DFT results

inverse perovskite InLa3N, (001)-plane biaxial strain: +3% by AM05 → calculated energy band gap 0.0 eV
HfLaNO2 (space group Pmma, no. 51) by HSE → calculated energy band gap 2.3 eV; vs observed: HfLaNO2 (Pnma): band gap 3.35 eV